Compound & Symmetry & Theory & Result & measured \\
\hline
ScCoCsSe3 & No. 63 & r2SCAN+rVV10 shifted to the HSE06 gap & long-wavelength index of refraction 2.46; optical dielectric constant 6.04; real refractive index (589 nm) 2.98; Δn (long-wavelength limit) 0.349; birefringence Δn at 589 nm 1.023; direct-transition absorption onset at α = 1 × 10⁴ cm⁻¹ 2.12 eV & - \\
CrNiCs2Se4 & No. 15 & r2SCAN+rVV10 shifted to the HSE06 gap & long-wavelength index of refraction 2.56; optical dielectric constant 6.55; real refractive index (589 nm) 3.29; Δn (long-wavelength limit) 0.441; birefringence Δn at 589 nm 1.697; direct-transition absorption onset at α = 1 × 10⁴ cm⁻¹ 1.46 eV & - \\
Be2BaAs2 & No. 139 & r2SCAN shifted to the HSE06 gap & long-wavelength index of refraction 3.21; optical dielectric constant 10.3; real refractive index (589 nm) 3.29; Δn (long-wavelength limit) 0.195; birefringence Δn at 589 nm 0.338; direct-transition absorption onset at α = 1 × 10⁴ cm⁻¹ 0.81 eV & - \\
K2Ag2MgBr6 & C2/m & r2SCAN+rVV10 shifted to the HSE06 gap & long-wavelength index of refraction 1.84; optical dielectric constant 3.38; real refractive index (589 nm) 1.89; Δn (long-wavelength limit) 0.083; birefringence Δn at 589 nm 0.092; Abbe no. 23 & - \\
Na8Sb2Po & No. 71 & r2SCAN shifted to the HSE06 gap + spin-orbit coupling & long-wavelength index of refraction 2.76; optical dielectric constant 7.63; real refractive index (589 nm) 3.22; Δn (long-wavelength limit) 0.104; birefringence Δn at 589 nm 0.094; direct-transition absorption onset at α = 1 × 10⁴ cm⁻¹ 0.90 eV & - \\
Cu2NaO2 & No. 62 & r2SCAN shifted to the HSE06 gap & long-wavelength index of refraction 2.23; optical dielectric constant 4.97; real refractive index (589 nm) 2.39; Δn (long-wavelength limit) 0.402; birefringence Δn at 589 nm 0.567; direct-transition absorption onset at α = 1 × 10⁴ cm⁻¹ 2.78 eV & - \\
ScCa2LiSe4 & No. 10 & r2SCAN shifted to the HSE06 gap & long-wavelength index of refraction 2.46; optical dielectric constant 6.04; real refractive index (589 nm) 2.67; Δn (long-wavelength limit) 0.115; birefringence Δn at 589 nm 0.177; direct-transition absorption onset at α = 1 × 10⁴ cm⁻¹ 3.06 eV & - \\
DyLa2K3Te6 & No. 12 & r2SCAN+rVV10 shifted to the HSE06 gap & long-wavelength index of refraction 2.46; optical dielectric constant 6.04; real refractive index (589 nm) 2.74; Δn (long-wavelength limit) 0.164; birefringence Δn at 589 nm 0.280; direct-transition absorption onset at α = 1 × 10⁴ cm⁻¹ 2.77 eV & - \\
TlZnSb & No. 62 & r2SCAN+rVV10 shifted to the HSE06 gap & long-wavelength index of refraction 5.76; optical dielectric constant 33.2; real refractive index (589 nm) 5.95; Δn (long-wavelength limit) 0.755; birefringence Δn at 589 nm 0.789; direct-transition absorption onset at α = 1 × 10⁴ cm⁻¹ 0.67 eV & - \\
C6H8MnN10O2 & No. 41 & r2SCAN+rVV10 shifted to the HSE06 gap & long-wavelength index of refraction 1.71; optical dielectric constant 2.94; real refractive index (589 nm) 1.74; Δn (long-wavelength limit) 0.147; birefringence Δn at 589 nm 0.153; Abbe no. 41 & - \\
V5RbS8 & No. 8 & r2SCAN shifted to the HSE06 gap & long-wavelength index of refraction 3.23; optical dielectric constant 10.4; real refractive index (589 nm) 3.52; Δn (long-wavelength limit) 0.274; birefringence Δn at 589 nm 0.571; direct-transition absorption onset at α = 1 × 10⁴ cm⁻¹ 1.48 eV & - \\
YAP (AlYO3) & - & r2SCAN shifted to the HSE06 gap & long-wavelength index of refraction 1.90; optical dielectric constant 3.60; real refractive index (589 nm) 1.92; Δn (long-wavelength limit) 0.026; birefringence Δn at 589 nm 0.027; Abbe no. 62 & refractive index 1.96, electronic permittivity 3.7 (orthorhombic distorted perovskite (Pbnm), single crystal, along c, 300 K, spectroscopic ellipsometry), size of the birefringence 0.017 (single crystal, at 589 nm) \\